trigonal Ni$_{8}$AuCuSn$_{2}$ (P3m1) by TM -> density of states within about 0.4 eV of the Fermi energy 0.992 states/eV per atom
trigonal Zr$_{3}$TaGe$_{2}$ (P$\bar{3}$m1) by GGA-PBEsol -> density of states within about 0.2 eV of the Fermi energy 0.611 states/eV per atom
triclinic C$_{12}$H$_{10}$Cl$_{2}$HgN$_{2}$O$_{4}$ (P$\bar{1}$), at 1 GPa by r2SCAN+D3(BJ)-ATM -> volume per atom 10.5 Å³ per atom [experiment: C12H10Cl2HgN2O4 (P-1) at ambient pressure: volume = 11.63 Å³/atom (298 K, diffraction)]
monoclinic Hf$_{3}$Mn$_{2}$Co$_{2}$ (C2/m) by r²SCAN (remark: doubtful: it includes the strain energy of another functional's geometry) -> formation energy -0.02 eV/atom
TaWS4 (P-6m2) by r2SCAN+D3(BJ) -> lattice parameter a 3.246 angstrom, unit-cell edge length c 12.29 angstrom, density 7.304 g/cm^3, average nearest-neighbour interatomic distance 2.435 angstrom
cubic perovskite BaNbO3 (Pm-3m) by vdW-DF3-opt2 -> volume per atom 13.8 Å³ per atom [experiment: volume = 13.18 Å³/atom (diffraction)]
tetragonal UAsTe (P4/nmm), biaxially strained by +4.5% in the (001) plane, cell otherwise fixed by AM05 -> density of states within about 0.2 eV of the Fermi energy 3.139 states/eV per atom, DOS spin polarization near E$_{F}$ 90.21 %, maximum local spin moment 2.146 μ_B, energy relative to the unstrained structure 52.36 meV/atom, average in-plane stress (σ$_{xx}$ + σ$_{yy}$)/2 (tensile > 0) 7.106 GPa [experiment: unstrained UAsTe (I4/mmm): ordered moment = 1.29 μB (for U, neutron diffraction)]
monoclinic Al$_{2}$B$_{4}$As$_{3}$PSb$_{2}$ (Cm) by HSE (remark: doubtful) -> electron effective mass 0.32 mₑ
rhombohedral TaMoCo$_{3}$Cu (R3m) by GGA-PBEsol -> total magnetic moment per atom 0.09 μB per atom
SrO (Pm-3m) by GGA-PBEsol (remark: doubtful) -> hole effective mass m$_{h}$* harmonically averaged over directions 0.720 mₑ
monoclinic Pt$_{5}$PdS$_{12}$ (C2/m) by r2SCAN+D3(BJ) -> hole effective mass m$_{h}$* harmonically averaged over directions 1.740 mₑ
monoclinic Y$_{3}$In$_{4}$Al$_{2}$ (C2/m) by GGA-PBEsol -> formation energy -0.49 eV/atom
rhombohedral KYS$_{2}$ (R$\bar{3}$m), cell parameters taken from KLaS$_{2}$ by HSE -> theoretical smallest direct gap 4.023 eV, hole effective mass m$_{h}$* harmonically averaged over directions 1.821 mₑ
monoclinic CaMgV$_{2}$O$_{7}$ (C2) by PET-OMAD-S (machine-learned potential) -> min. optical phonon freq. at Γ (imag. as negative) 87.01 cm-1
InSiTe$_{3}$, freestanding sheet, in-plane ε$_{xx}$ = ε$_{yy}$ = -1.5% by DFT-LDA -> theoretical energy gap 0.79 eV
monoclinic In$_{2}$NbSbO$_{8}$ (P2) by DFT-LDA -> formation energy -2.27 eV/atom
trigonal Nb$_{2}$C (niobium hemicarbide) (P$\bar{3}$m1), +2.4% shear, axes [1$\bar{1}$00] and [11$\bar{2}$0] by r2SCAN+rVV10 -> density of states within about 0.2 eV of the Fermi energy 0.333 states/eV per atom, average electron speed at the Fermi level 3.260 10⁵ m/s
In3B5P6As2 (R3m) by GGA-PBEsol -> formation energy -0.02 eV/atom
beta-trigermanium tetranitride, +2% equibiaxial strain in (11$\bar{2}$0) by HSE -> theoretical energy gap 3.52 eV
monoclinic Ba$_{6}$Au$_{3}$Sb$_{2}$As (C2/c) by r²SCAN -> E − E(Immm ordering) -0.058 meV/atom
tetragonal CaHfN$_{2}$ (I4$_{1}$/amd) by PET-MAD-S 1.6 (machine-learned potential) -> volume per atom 12.8 Å³ per atom
rhombohedral barium bismuth oxide, [0001] axis strained uniaxially by -3% by HSE -> volume per atom 16.2 Å³ per atom [experiment: unstrained BaBiO3 (R-3): volume = 16.52 Å³/atom (diffraction)]
tetragonal HfAg$_{5}$ (P4/mmm) by MACE-MPA-0 (machine-learned potential) -> elastic modulus C$_{44}$ 51.44 GPa, Voigt-Reuss-Hill Poisson ratio ν$_{VRH}$ 0.385, isotropic aggregate V$_{P}$ 3.298 km/s, v$_{t}$ (polycrystal) 1.426 km/s, Debye temperature (elastic) 180.7 K
orthorhombic TiNiCu$_{4}$Al$_{2}$ (Pmmm), +2% equibiaxial strain in (010) by HSE -> volume per atom 13.2 Å³ per atom